Computed values

[DFT (PBEsol)] AgPt3Cu2Al2 in Fmmm: calculated electronic band gap = 0.0 eV
[DFT (LDA)] BaB2GeO6 in R-3, +0.75% [0001] uniaxial strain: calculated electronic band gap = 4.2 eV
[DFT (r2SCAN)] ZnTeO4 in P2/c, pressure: 4 GPa: calculated electronic band gap = 1.6 eV
[hybrid DFT (HSE06)] zinc-blende SnC in F-43m: calculated electronic band gap = 1.6 eV
[hybrid DFT (HSE06)] TiTa3N4 in P-6m2, using the TiMo3N4 cell parameters: calculated electronic band gap = 0.0 eV
[DSH] GaAl2N3 in P-3m1, pressure: 2 GPa: calculated electronic band gap = 4.9 eV; vs measured: GaAl2N3 (alloy, P63mc): band gap = 4.87 eV (film, optical transmittance and reflectance)
[DFT (r2SCAN)] Lu2MnNi3Ge4 in C222: calculated electronic band gap = 0.0 eV
[hybrid DFT (HSE06)] Ag4ZnCuAl2 in Cmmm: calculated electronic band gap = 0.0 eV
[hybrid DFT (HSE06)] K2Li2TiSe4 in C222: calculated electronic band gap = 2.8 eV
[LAK] La2Ni3P4 in P-4m2: calculated electronic band gap = 0.0 eV
[DFT (LDA)] K3Ag3P2 in R-3m: calculated electronic band gap = 1.1 eV
[hybrid DFT (HSE06)] Ca4Mg2Sb3As in Cm, using the Sr4Mg2Sb3As cell parameters: calculated electronic band gap = 1.5 eV
[GW (G0W0@r²SCAN)] LiScAuAl in F-43m, on the lattice of LiScAuGa: calculated electronic band gap = 0.7 eV
[hybrid DFT (HSE06)] YAlTe3 in P21/m: calculated electronic band gap = 1.6 eV
[MN12-SX] GaPS2Se2 in P1, using the AlPS2Se2 cell parameters: calculated electronic band gap = 3.0 eV
[BLYP] TiNbCN in I-4m2: calculated electronic band gap = 0.0 eV
[DFT (r2SCAN)] LaPtO4 in P-1 (remark: doubtful: the cells may be in different spin or electronic states, so their differences needn't come from the stated change): calculated electronic band gap = 0.0 eV
[DD-RSH-CAM] InGaAl2N4 in C2/m, at 5 GPa: calculated electronic band gap = 4.0 eV
[DFT (PBEsol)] MnPt5Fe2 in I4/mmm (remark: not the ground state): calculated electronic band gap = 0.0 eV
[DFT (LDA)] Mg3Ga2O6 in R3m: calculated electronic band gap = 2.6 eV
[AM05] CaHfGeO5 in C2/c, (001) biaxial strain, ε = +1%: calculated electronic band gap = 3.9 eV
[hybrid DFT (HSE06)] In4GaAl3Sb8 in P-4m2: calculated electronic band gap = 0.9 eV
[DFT (LDA)] AlWN3 in Ama2: calculated electronic band gap = 1.4 eV
[HISS+SOC] Mo2ReSSe5 in Cm, (001) biaxial strain, ε = -2.4%: calculated electronic band gap = 0.0 eV